Calculated properties

Compound  Symmetry  experiment  Method  Room-temperature resistivity [μΩ·cm]
NiAs-type ScTe  P63/mmc  -  PBEsol + SOC  46
Cr3Si-type Nb3Rh  -  -  r²SCAN  32
GaRu2V  Fm-3m  -  r²SCAN  24
InMgRh4Sc2  P4/mmm  -  r²SCAN  8
AlNaSi  P4/nmm  resistivity = 1660 μΩ cm (tetragonal anti-PbFCl type, in the basal plane, 300 K, electrical transport)  r²SCAN  140
FePd8  I4/mmm  -  GGA-PBEsol  6
NiPt2Y3Zn3  P-62m  -  PBEsol + SOC  53
NNiZr3  Cmcm  -  r²SCAN  33
AuHf  P4/nmm  -  r²SCAN  16
Ta  P-421m  Ta (bcc, Im-3m): resistivity = 13.1 μΩ cm  r²SCAN  200
cubic Laves phase Pt2Sr  -  -  r²SCAN  26
Sc3MgZn4  I4/mmm  -  r²SCAN  25
P2Rh2Sr  I4/mmm  -  r²SCAN  37
Ta3W  P4/mmm  -  PBEsol + SOC  11
NiCuAuZn  Pmmm  -  PBEsol + SOC  6
IrSi3Y  I4mm  -  r²SCAN  25